{"compound": "TiO₂", "space_group": "C2, no. 5", "system": "aluminum on the titanium site (site 4 of 4), Al doping level: 12.5%", "method": "DFT (PBEsol)", "total spin magnetic moment of the cell [μB]": 1, "max. atomic spin moment ms [μB]": 0.492}
{"compound": "cubic Ti₂C", "system": "boron on the carbon site, B doping level: 25%", "method": "WC", "near-Fermi-level density of states (DOS, window half-width ≈ 0.4 eV) [states/eV per atom]": 0.619}
{"compound": "NiPt", "space_group": "P-6m2", "system": "(11-20) surface, 8.0 Å film", "method": "vdW-DF-cx", "net magnetization [Bohr magnetons per atom]": 0.54}
{"compound": "FeCdCl₄", "space_group": "C2/m, no. 12", "method": "rev-vdW-DF2", "net magnetization [Bohr magnetons per atom]": 0.67}
{"compound": "Si3Ge2Sn", "space_group": "P3m1", "system": "(11-20) surface, 6.1 Å film, hydrogen-capped", "method": "DFT-LDA", "remark": "doubtful: it includes the strain energy of another functional's geometry", "surface energy referenced to the bulk and molecular H₂ [J/m²]": 0.015}
{"compound": "GdNaO₂", "space_group": "I4₁/amd, no. 141", "method": "DFT (PBE)", "cell volume per atom [Å3/atom]": 14.5, "lab value": "volume = 14.28 Å³/atom (diffraction)"}
{"compound": "BiSbI₆", "space_group": "P312, no. 149", "system": "2D form, number of layers: 3", "method": "HSE06@PBE", "computed Eg [eV]": 2.63}
{"compound": "Cr₃Ag₃Se₂STe₃", "space_group": "Cm, no. 8", "method": "DFT (PBEsol)", "net magnetization [Bohr magnetons per atom]": 0.75}
{"compound": "rock-salt LaSe(110) surface", "system": "film thickness 12.8 Å", "method": "DFT (PBEsol)", "surface energy [J/m²]": 0.98}
{"compound": "ordered YSc₀.₅Al₀.₅N₂", "space_group": "R3m, no. 160", "method": "DFT (PBE)", "cell volume per atom [Å3/atom]": 12.4}
{"compound": "ordered GeS₀.₅Te₀.₅(010) surface", "space_group": "Cm, no. 8", "system": "film thickness 12.1 Å", "method": "revPBE", "VBM depth below vacuum [eV]": 4.81}
{"compound": "zinc-blende Si₀.₅Ge₀.₅(110) surface", "system": "H-terminated 7.9 Å slab", "method": "PBE+D2", "EA [eV]": 3.33}
{"compound": "Ag2BrI", "space_group": "R3m", "system": "(11-20) surface, 8.9 Å film", "method": "DFT (PBEsol)", "VBM depth below vacuum [eV]": 5.89}
{"compound": "Cd3F2Br3Cl", "space_group": "Fmm2", "method": "PET-MAD-S 1.6 (machine-learned potential)", "highest Gamma-point phonon wavenumber of the calculated cell [1/cm]": 513.3, "mixing enthalpy with respect to I4/mmm Cd₃F₂Br₄ and I4/mmm Cd₃F₂Cl₄ [meV per atom]": -0.091}
{"compound": "GaAlAsBi", "space_group": "R3m", "method": "DFT-LDA", "lowest optical phonon frequency at Γ (imaginary shown as negative) [1/cm]": 40.74}
{"compound": "VMoS₄", "space_group": "Pmma, no. 51", "method": "DFT-LDA", "cell volume per atom [Å3/atom]": 16.3}
{"compound": "ordered Al₀.₇₅In₀.₂₅N", "space_group": "P4̄3m, no. 215", "method": "optB88-vdW", "compression modulus [GPa]": 167}
{"compound": "Al5PAs3Sb", "space_group": "Cm", "system": "neutral As vacancy (site 3 of 3), 30-atom cell", "method": "DFT (PBE)", "average outward displacement of the defect's nearest neighbors [Å]": -0.328, "maximum host-atom displacement [Å]": 0.588}
{"compound": "Ga3Al2As5", "space_group": "Cm", "method": "DFT (PBE)", "unit cell dimension a [Å]": 7.050, "lattice constant b [Å]": 4.072, "length of lattice vector c [Å]": 16.76}
{"compound": "Ba3SrF4Cl4", "space_group": "I4mm", "method": "SevenNet-l3i5 (machine-learned potential)", "cell volume per atom [Å3/atom]": 23.4}
{"compound": "Pd4Au3Ag2In3", "space_group": "Imm2", "system": "(010) surface, 6.3 Å film", "method": "r2SCAN meta-GGA", "remark": "doubtful", "near-Fermi-level density of states (DOS, window half-width ≈ 0.2 eV) [states/eV per atom]": 0.469}
{"compound": "MoSi2-type CuHf₂(100) surface", "system": "film thickness 7.8 Å", "method": "r2SCAN meta-GGA", "WF [eV]": 3.42}
{"compound": "Al2AsP", "space_group": "P-4m2", "method": "DFT (PBE)", "Debye temperature from elastic constants [K]": 448.0}
{"compound": "ordered In₀.₅Ga₀.₅As₀.₇₅Sb₀.₂₅", "space_group": "Cm, no. 8", "method": "DFT (PBEsol)", "minimum nearest-neighbour distance [Å]": 2.469}